DFT results

Task: estimate the r2SCAN+rVV10+SOC result for Sc2TeS (space group R-3m, rhombohedral).
Answer: volume per atom 21 Å³ per atom

Task: estimate the r2SCAN result for CdIn2SiAs2P2 (space group Fmm2).
Answer: volume per atom 25 Å³ per atom

Task: estimate the r2SCAN+D4+SOC result for La2S2Te (space group Immm).
Answer: volume per atom 36 Å³ per atom

Task: estimate the HSE06 result for potassium bismuth disulfide (KBiS2) (space group P-3m1, trigonal).
Answer: volume per atom 28 Å³ per atom
In the lab, KBiS2 (R-3m) shows a volume of 27.18 Å³/atom (293 K, diffraction).

Q: What does SOGGA give for InB4P5 (space group R3m, rhombohedral)?
A: The volume per atom is 13 Å³ per atom.

Task: estimate the SCAN result for KPN2 (space group Fd-3m, cubic).
Answer: volume per atom 13 Å³ per atom

Q: What does N12 give for Hf2NiS4 (space group Cm, monoclinic)?
A: The volume per atom is 18 Å³ per atom.

Q: What does vdW-DF3-opt1 give for GeSi4C (space group Imm2, orthorhombic)?
A: The volume per atom is 17 Å³ per atom.

Task: estimate the HSE06 result for MnAlSi (space group I4/mmm).
Answer: volume per atom 13 Å³ per atom

Task: estimate the r2SCAN result for Ruddlesden-Popper distrontium titanate.
Answer: volume per atom 14 Å³ per atom
Measurements on it find a volume of 13.58 Å³/atom (diffraction).

Q: What does EAM (force field) give for Ti4Mo (space group I4/m)?
A: The volume per atom is 17 Å³ per atom.

Q: What does vdW-DF2 give for Sn3Si6C (space group Imm2, orthorhombic) (at 4 GPa)?
A: The volume per atom is 23 Å³ per atom.

Q: What does PET-OMAD-S (machine-learned potential) give for LiBSiS4 (space group I-4)?
A: The volume per atom is 18 Å³ per atom.

Q: What does BEEF-vdW give for Ti4AlC2As (space group P-6m2)?
A: The volume per atom is 14 Å³ per atom.

Q: What does HSE12s give for Sc2CuAl3 (space group Cm, monoclinic)?
A: The volume per atom is 18 Å³ per atom.

Task: estimate the PBEsol result for NbW3 (space group Immm, orthorhombic) (at 2 GPa).
Answer: volume per atom 16 Å³ per atom